Simulation summary

According to DFT (r2SCAN), pyrochlore Lu$_{2}$Sn$_{2}$O$_{7}$ has a density of 8.50 g/cm³, an energy above competing phases of -18 meV/atom and a cohesive energy of 5.98 eV/atom.
According to r2SCAN+rVV10, hexagonal KNbSe$_{2}$ (space group No. 187) has a volume of 22.5 Å³ per atom. As measured, KNbSe2 (P63/mmc) has a volume of 22.34 Å³/atom (diffraction).
According to DFT (r2SCAN), Sr2NiRuO6 (space group P4/mbm) (remark: the magnetic order is undecided) has a largest atomic moment of 1.47 μB, a magnetisation of 0.38 T, a size of the spin polarisation at Fermi level of 80 % and a lead of parallel spins over the best other order of 3 meV per magnetic atom.
At the r2SCAN+rVV10 level, rhombohedral Ga$_{3}$Al$_{2}$O$_{6}$(AsO$_{4}$) (space group No. 148) (remark: or more) shows a hole mass in the heaviest direction of 50 mₑ.
At the r2SCAN+rVV10 level, NbMoTe3I (space group Pmmn) shows a calculated band gap of a free layer of 1.15 eV.
According to DFT (r2SCAN), Cs2NaAcH6 (space group Fm-3m) has an electronic permittivity by r2SCAN of 3.22.
According to DFT (r2SCAN), triclinic Zn$_{2}$Sn$_{3}$Ta$_{2}$O$_{13}$ (space group No. 2) has a bulk modulus of 180 GPa.
At the r2SCAN for the defects, against the other code's G0W0 band edges level, anatase-type ZrO2 (space group I41/amd) shows a p-type doping limit above G0W0's valence-band top of 1.77 eV and a n-type doping limit below G0W0's conduction-band bottom of -0.46 eV.
At the r2SCAN+rVV10, against HSE06's band edges level, Ge on As's site in LiBeB5As (space group C2/m) shows a defect's acceptor level, above the valence-band top of 0.43 eV, a defect's deepest level, from the nearer band edge of 0.43 eV, a peak energy of the acceptor's emission of 2.41 eV and a defect's classical barrier to capture of 7.84 eV.
According to DFT (r2SCAN), a (101)-oriented orthorhombic SrCu$_{2}$O$_{2}$ surface (space group No. 71) has a surface energy of 0.42 J/m².
According to GW (G0W0@r2SCAN), triclinic Ti$_{8}$Ge$_{16}$O$_{47}$Se (space group No. 1) (start: r²SCAN) has a calculated band gap of 4.55 eV.
According to HSE06+D3, orthorhombic AgCu$_{3}$I$_{4}$ (space group No. 62) has a volume of 27.7 Å³ per atom.
At the DFT (r2SCAN) level, monoclinic Cu$_{7}$TiTa$_{7}$TcN$_{16}$ (space group No. 12) shows a net moment of 0.00 μB per atom.
At the hybrid DFT (HSE06) level, orthorhombic CdZn$_{2}$S$_{3}$ (space group No. 36) shows a volume of 21.6 Å³ per atom.
According to r2SCAN+rVV10, a (010)-oriented orthorhombic BaSrSi$_{4}$ surface (space group No. 62) has a surface energy of 0.68 J/m².
According to hybrid DFT (HSE06), SnTe (space group R3m) has a calculated least direct gap of 0.34 eV and a calculated band gap with spin-orbit coupling of 0.18 eV. Measurements on SnTe (phase not stated) find a band gap of 0.3 eV (4 K, approximate). Measurements on SnTe (rock salt, Fm-3m) find a band gap of 0.18 eV.
At the DFT (r2SCAN) level, ZnGa17N18 (space group Cm) shows a calculated band gap of 0.00 eV.
According to DFT (r2SCAN), Ba2Ti3O8 (space group Cmmm) has a density of 5.68 g/cm³, an energy above competing phases of 63 meV/atom and a cohesive energy of 6.48 eV/atom. Measurements on Ba2Ti3O8 (phase not stated) find a density of 5.91 g/cm³.
According to DFT (r2SCAN), a (310)-oriented cubic Ca$_{3}$SnS$_{4}$ surface (space group No. 221) has a surface energy of 0.57 J/m².
According to DFT (r2SCAN), tetragonal Y$_{3}$Si (space group No. 86) has a density of 4.47 g/cm³, an energy above competing phases of 40 meV/atom, a cohesive energy of 4.74 eV/atom and a states at Fermi level of 0.80 per eV per atom.
According to DFT (r2SCAN), a (10$\bar{1}$0)-oriented rhombohedral Sr$_{2}$Ir$_{5}$Ga$_{2}$ surface (space group No. 166) has a surface energy of 1.67 J/m².
At the hybrid DFT (HSE06) level, monoclinic GdBi$_{11}$Ge$_{12}$Te$_{36}$ (space group No. 5) shows a calculated least direct gap of 0.66 eV.
At the DFT (r2SCAN) level, orthorhombic MgAl$_{2}$As$_{2}$Te (space group No. 36) shows a volume of 26.1 Å³ per atom.
According to PBE0, ScAl3O6 (space group Pna21) has a volume of 9.8 Å³ per atom.
According to DFT (r2SCAN), a (20$\bar{2}$5)-oriented rhombohedral Zr$_{3}$WRe$_{5}$ surface (space group No. 148) has a surface energy of 3.09 J/m².
According to r2SCAN+rVV10, the (101) surface of In2Sn7Te10 (space group P4/mmm) (remark: perhaps lowered by a distortion) has a surface energy of 0.33 J/m².
According to hybrid DFT (HSE06), rhombohedral Sr$_{6}$Cd$_{2}$As$_{2}$S$_{5}$ (space group No. 166) has a calculated band gap of 1.68 eV.
According to r2SCAN+rVV10, the (100) surface of Sc4SbAs3 (space group Pm-3m) has a surface energy of 0.80 J/m².
At the DFT (r2SCAN) level, a (110)-oriented cubic Co$_{2}$GaAl surface (space group No. 225) (slab: large) shows an adsorption energy of H by r2SCAN of -0.66 eV, an adsorption energy of CH3 by r2SCAN of 0.47 eV and an adsorption energy of H less that of CH3 by r2SCAN of -1.13 eV.
According to r2SCANh, LiCu7Mo3O16(ClO4) (space group Pm) has a calculated band gap of 2.29 eV.
At the DFT (PBEsol) level, monoclinic Y$_{3}$BiTi$_{4}$O$_{14}$ (space group No. 15) shows an energy of formation of -3.14 eV per atom.
At the DFT (r2SCAN) level, a (10$\bar{1}$1)-oriented hexagonal Hf$_{3}$SiC$_{2}$ surface (space group No. 194) shows a surface energy of 2.30 J/m².